Compound	Symmetry	Case	experimental value	Functional	Remark	Result
KTe	P6₃/mmc	-	volume 42.70 Å³/atom (diffraction)	r2SCAN+rVV10	-	atomic volume 40.6 Å3/atom
PbSnTe2	Amm2	sheet, 3 layers	-	rev-vdW-DF2	doubtful	VBM depth below vacuum 3.91 eV
LiRuO₃	R3c	(11-20) slab, 10.0 Å thick layer	-	GGA-PBEsol	-	surface energy 1.17 J m-2
In5SnSe6	P-1	close pair	-	rMS-RPBEl	doubtful: it includes the strain energy of another functional's geometry	defect pairing energy (negative when pairing is favourable) -0.099 eV